Simulation summary

| crystal | symmetry | system | experiment | theory | V/N [Å³ per atom] |
|---|---|---|---|---|---|
| Lu2O3 | P4_2/nmc, No. 137 | - | Lu2O3 (I213): volume 14.02 Å³/atom (diffraction) | r2SCAN+rVV10 | 14.2 |
| AlScSiO5 | P2_1/c, No. 14 | - | - | r²SCAN | 11.3 |
| AlPa2C2 | I4/mmm, No. 139 | - | - | GGA-PBEsol | 16.0 |
| ZrRhSbSe5 | C2/m, No. 12 | - | - | r2SCAN+rVV10 | 24.1 |
| SnYSrSb3 | P3m1, No. 156 | - | - | r²SCAN | 32.4 |
| Hf5C2 | I41/a | - | - | r²SCAN | 17.5 |
| Mo2Sr2O5 | Pbam, No. 55 | - | - | r²SCAN | 15.2 |
| Ga2SnTe | I-42d | - | - | r2SCAN+rVV10 | 29.5 |
| Ti2GeWN6 | P2_1/c, No. 14 | - | - | r²SCAN | 11.7 |
| Magnéli phase V7O13 | - | - | volume 9.93 Å³/atom (diffraction) | r²SCAN | 9.9 |
| VRu2O4F2 | Cmmm, No. 65 | - | - | r2SCAN+U | 10.9 |
| ScSb3Te6 | C2/m, No. 12 | - | - | r2SCAN+rVV10 | 32.5 |
| Zn3O2Se | P6_1, No. 169 | - | - | r2SCAN+rVV10 | 14.6 |
| HfCrNSe2 | R-3m, No. 166 | - | - | r2SCAN+rVV10 | 17.5 |
| InCo2AgTe6 | P2_1, No. 4 | spin-restricted | - | r2SCAN+rVV10 | 26.6 |
| CrOsO4 | Pnc2 | - | - | r²SCAN | 10.2 |
| In3C | P-3m1 | - | - | r²SCAN | 20.5 |
| CrInBr7 | P-1, No. 2 | - | - | r2SCAN+U+rVV10 | 29.5 |
| C4N5S3 | P-1, No. 2 | - | volume 14.26 Å³/atom (293 K, diffraction) | r2SCAN+rVV10 | 13.6 |
| MnZr3N5 | C2/m | - | - | r2SCAN+rVV10 | 11.5 |
| CrCoAl2 | P4/mmm | - | - | GGA-PBEsol | 12.4 |
| In2W3Ti5 | Pmmm, No. 47 | - | - | r²SCAN | 17.1 |
| In2O | I41/acd | - | - | r²SCAN | 22.9 |
| Mn7FeCo16Si8 | Fm-3m | - | - | r²SCAN | 10.9 |
| Pd2NiO5 | P-1, No. 2 | - | - | r2SCAN+U | 10.9 |
| TiO2 | Pmmn | - | TiO2 (P42/mnm): volume 10.39 Å³/atom (300 K, diffraction) | r2SCAN+U+rVV10 | 11.0 |
| CsSi | I41/acd | - | CsSi (P-43n): volume 38.53 Å³/atom (293 K, diffraction) | SCAN | 37.5 |
| HfCu3O5 | P2_1, No. 4 | - | - | r²SCAN | 10.8 |
| RuNaRbO4 | P-6c2, No. 188 | - | - | r²SCAN | 15.2 |
| Ga2ZnSiN4 | Cmc2_1, No. 36 | - | - | r²SCAN | 10.8 |
| GeAs2S5 | P2/c | - | - | r2SCAN+rVV10 | 24.0 |
| Ca3WInAs5 | P63/m | - | - | r²SCAN | 25.5 |